Simulation summary

SevenNet-0 (machine-learned potential) run on tetragonal HfSnSi₂O₈ (space group I4̄m2, tetragonal) finished: average volume per atom = 11.1 Å3/atom
MACE-MPA-0+D3(BJ) (machine-learned potential) run on trigonal Cd₃Se₂Te (space group P3m1, trigonal) finished: average volume per atom = 31.0 Å3/atom
GFN1-xTB (tight binding) run on hexagonal W₃MoS₄Se₄ (space group P6̄m2, hexagonal) finished: average volume per atom = 18.0 Å3/atom
Vashishta (force field) run on wurtzite carborundum, -0.75% isotropic strain within the (101̄0) plane finished: average volume per atom = 10.1 Å3/atom; vs experimental value: unstrained SiC (P63mc): volume 10.34 Å³/atom (diffraction)
DFT-PBEsol run on cubic InAs (indium monoarsenide) (space group Pa3̄, cubic) finished: average volume per atom = 25.6 Å3/atom; vs experimental value: InAs (F-43m): volume 27.79 Å³/atom (diffraction)
DFT (LDA) run on hexagonal boron nitride, +1% isotropic strain within the (0001) plane finished: average volume per atom = 8.9 Å3/atom; vs experimental value: unstrained BN (P63/mmc): volume 9.04 Å³/atom (diffraction)
DFT (LDA) run on trigonal CdZnO₂ (space group P3m1, trigonal), -0.5% isotropic strain within the (0001) plane finished: average volume per atom = 13.4 Å3/atom
DFT-PBEsol run on trigonal K₃NaCr₂O₈ (space group P3̄m1, trigonal) finished: average volume per atom = 15.7 Å3/atom; vs experimental value: volume 15.97 Å³/atom (diffraction)
DFT-r2SCAN run on hexagonal Ti₂Ta₃NbN₆ (space group P6̄m2, hexagonal) finished: average volume per atom = 10.3 Å3/atom
DFT (LDA) run on B1 scandium monosulphide finished: average volume per atom = 16.5 Å3/atom; vs experimental value: volume 17.23 Å³/atom (diffraction)
PET-MAD-S 1.6 (machine-learned potential) run on GeSiO4 (space group Cmmm) finished: average volume per atom = 8.5 Å3/atom
DFT-PBE run on SrCaZr2O6 (space group Imm2), at 20 GPa finished: average volume per atom = 12.5 Å3/atom